{"compound": "MnSe", "space_group": "R-3m", "system": "at 4 GPa", "method": "LAK", "net magnetic moment μ [μB/atom]": 0.0}
{"compound": "Al5Sb4Bi", "space_group": "R3m", "method": "PET-OMat-S (machine-learned potential)", "cell volume per atom [Å³/atom]": 31}
{"compound": "PbCr3O4F6", "space_group": "#225", "method": "r²SCAN", "net magnetic moment μ [μB/atom]": 0.4}
{"compound": "BaNbPt4", "space_group": "#216", "system": "on the lattice of BaZrPt4", "method": "PBE", "theoretical VBM–CBM gap [eV]": 0.0}
{"compound": "hexagonal lanthanum sesquioxide", "space_group": "#164", "system": "+1.6% biaxial strain in the (0001) plane", "method": "PBEsol", "electron band mass [m_e]": 1.21}
{"compound": "LaNdO3", "space_group": "#156", "system": "+1.6% biaxial strain in the (0001) plane, other dimensions held", "method": "LDA", "maximum site-projected spin moment [μB]": 2.812, "total energy per atom referenced to zero strain [meV atom⁻¹]": 7.936, "average in-plane stress (tensile positive) [GPa]": 5.548}
{"compound": "AlB7N8", "space_group": "Imm2", "method": "PET-OMat-S (machine-learned potential)", "remark": "doubtful: it includes the strain energy of another functional's geometry", "ΔHf [eV/atom]": -1.0}
{"compound": "Ge3Si", "space_group": "P-4m2", "method": "LDA", "theoretical VBM–CBM gap [eV]": 0.2}
{"compound": "MoTa2VO8", "space_group": "Cm", "system": "-0.5% biaxial strain in the (001) plane", "method": "PET-OMat-S (machine-learned potential)", "cell volume per atom [Å³/atom]": 14}
{"compound": "Ga3AlO6", "space_group": "Cm", "system": "-1.5% biaxial strain in the (010) plane", "method": "MACE-MPA-0+D3(BJ) (machine-learned potential)", "total energy per atom referenced to zero strain [meV atom⁻¹]": 5.359, "average in-plane stress (tensile positive) [GPa]": -5.649}
{"compound": "cesium hexafluorotitanate(IV)", "space_group": "#164", "system": "+1.2% uniaxial strain along [1-100]", "expt.": "unstrained Cs2TiF6 (P-3m1): volume = 18.59 Å³/atom (295 K, diffraction)", "method": "r²SCAN", "cell volume per atom [Å³/atom]": 18}
{"compound": "InGaAl2N4", "space_group": "#82", "system": "-1.2% uniaxial strain along [100]", "method": "LDA", "lowest zone-center optical phonon frequency (negative if imaginary) [cm⁻¹]": 178.1, "average high-frequency dielectric constant": 5.502, "isotropically averaged refractive index n(λ → ∞)": 2.346}
{"compound": "Cu4V3MnO8", "space_group": "#166", "method": "PBE+U", "ΔHf [eV/atom]": -1.5}
{"compound": "Ce2GaSb4As", "space_group": "I4mm", "method": "PET-OMat-S (machine-learned potential)", "cell volume per atom [Å³/atom]": 25}
{"compound": "hexagonal close-packed aluminium", "method": "optB88-vdW", "elastic modulus C13 [GPa]": 50.60, "elastic modulus C33 [GPa]": 83.64, "elastic modulus C44 [GPa]": 2.86}
{"compound": "Cu2AlGaO4", "space_group": "#44", "system": "-0.5% biaxial strain in the (001) plane", "method": "r²SCAN", "a [angstrom]": 2.892, "b lattice parameter [angstrom]": 22.66, "cell parameter along the c axis [angstrom]": 5.066, "ρ_calc [g/cm^3]": 5.759, "nearest-neighbor distance averaged over all atoms [angstrom]": 1.873, "shortest bond length from Cu to its first coordination sphere [angstrom]": 1.849}